DFT results

Q: What does r2SCAN+rVV10+SOC give for a neutral missing copper atom in Y2ScNiCu2Al3 (space group Amm2, No. 38) (36-atom supercell)?
A: The DOS near EF (about ±0.4 eV) is 0.676 states/eV per atom.

Q: What does HSE give for Y2Rh2Au (101) (space group P4/mbm, No. 127) (slab thickness = 10.1 Å) (remark: doubtful: it includes the strain energy of another functional's geometry)?
A: The surface energy γ is 1.39 J m-2.

Q: What does DFT-LDA give for the (110) surface of CoNi3 (space group P4/mmm) (6.9 Å film)?
A: The DOS near EF (about ±0.2 eV) is 1.495 states/eV per atom, the spin polarisation of the electronic states near the Fermi level is -72.18 % and the highest spin moment of any atom is 1.827 μ_B.

Q: What does HSE give for a strontium-on-lanthanum substitution in CaLa2Pd3 (space group P4/mmm, No. 123) (1 of 8 replaced)?
A: The DOS near EF (about ±0.4 eV) is 0.464 states/eV per atom.

Task: estimate the vdW-DF-C09 result for LaY4Bi4Sb (space group Immm).
Answer: DOS near EF (about ±0.4 eV) 0.183 states/eV per atom

Q: What does BLYP give for a lead-on-tin substitution in strontium orthostannate (space group Cmce, No. 64) (1 of 4 replaced) (remark: doubtful: the cells may differ in a second way, such as a distortion that only some of them made, so their differences needn't come from the stated change)?
A: The calculated maximum bandgap in the neighbourhood of the Fermi energy is 2.578 eV and the calculated energy gap between occupied and unoccupied states is 2.578 eV.
When undoped Sr2SnO4 (Cmce) is measured, the optical gap is 4.6 eV (roughly, at an unstated temperature, by optical absorption).

Task: estimate the GGA-PBEsol result for Nb2Ir2In (100) (space group P4/mbm, No. 127) (slab thickness = 7.7 Å).
Answer: electron work function 4.32 eV

Task: estimate the SG4 result for the (001) surface of TaNiB (space group Cmcm) (4.6 Å film).
Answer: calculated E_gap 0.00 eV

Task: estimate the rVV10 result for an antimony-on-tellurium substitution in CdI2-type hafnium ditelluride (1 of 18 replaced).
Answer: energy of substitution 1.22 eV

Q: What does EV93 give for Rh3Zn2Al (space group Cmmm, No. 65)?
A: The DOS near EF (about ±0.4 eV) is 0.430 states/eV per atom.

Task: estimate the r²SCAN result for Mn2Fe (100) (space group C2/m, No. 12) (slab thickness = 8.6 Å) (remark: doubtful).
Answer: net spin moment 1.70 μ_B/atom

Task: estimate the GGA-PBEsol result for a cesium-on-barium substitution in rock-salt barium monoxide (1 of 27 replaced) (remark: doubtful).
Answer: energy of substitution 3.59 eV

Task: estimate the HSE result for a neutral O vacancy (site 1 of 4) in K3BiO4 (space group P-1) (32-atom cell).
Answer: mean radial displacement of the defect's first coordination shell (positive outward) -0.126 Å and largest host-atom relaxation distance 0.697 Å

Task: estimate the mBEEF result for a lead-on-titanium substitution in B11 TiAg (space group P4/nmm, No. 129) (1 of 16 replaced) (remark: doubtful: it includes the strain energy of another functional's geometry).
Answer: energy of substitution 0.69 eV

Task: estimate the SCAN+rVV10 result for a lanthanum-on-strontium substitution in Sr2RuAlO6 (space group Fm-3m, No. 225) (1 of 8 replaced) (remark: not the ground state).
Answer: total spin magnetic moment of the cell 11 μ_B and highest spin moment of any atom 1.778 μ_B

Q: What does r²SCAN give for a neutral missing palladium atom in BaPd4SnP2 (space group P4/mmm, No. 123) (32-atom supercell)?
A: The DOS near EF (about ±0.4 eV) is 0.524 states/eV per atom.

Task: estimate the DFT-LDA result for Mn2Ag2AlS6 (010) (space group C2/m, No. 12) (slab thickness = 10.1 Å).
Answer: electron work function 5.46 eV

Q: What does GGA-PBEsol give for a neutral missing niobium atom in Ta2Nb2Mn (space group I4/mmm, No. 139) (25-atom supercell, elemental reference states)?
A: The defect formation enthalpy ΔHf is 2.92 eV.

Task: estimate the PET-OMat-S (machine-learned potential) result for Pd2SnSe3 (0001) (space group P-3m1, No. 164) (slab thickness = 15.0 Å).
Answer: surface energy γ 0.24 J m-2

Q: What does r²SCAN give for VMo2 (110) (space group Cmcm, No. 63) (slab thickness = 12.0 Å)?
A: The DOS near EF (about ±0.2 eV) is 0.820 states/eV per atom.

Task: estimate the HSE result for Co2Pd3Ni (11-20) (space group P3m1, No. 156) (slab thickness = 5.3 Å).
Answer: electron work function 4.67 eV

Q: What does HSE give for Cd3S2Se (010) (space group Cc, No. 9) (slab thickness = 3.6 Å)?
A: The calculated E_gap is 2.87 eV.

Task: estimate the HSE result for a neutral missing lead atom (site 3 of 3) in Pb5SnS6 (space group C2/m, No. 12) (36-atom supercell, elemental reference states) (remark: doubtful: it includes the strain energy of another functional's geometry).
Answer: defect formation enthalpy ΔHf 1.90 eV

Task: estimate the HLE17 result for a 2D sheet of 2H-vanadium diselenide (thickness of 3 layers).
Answer: net spin moment 0.33 μ_B/atom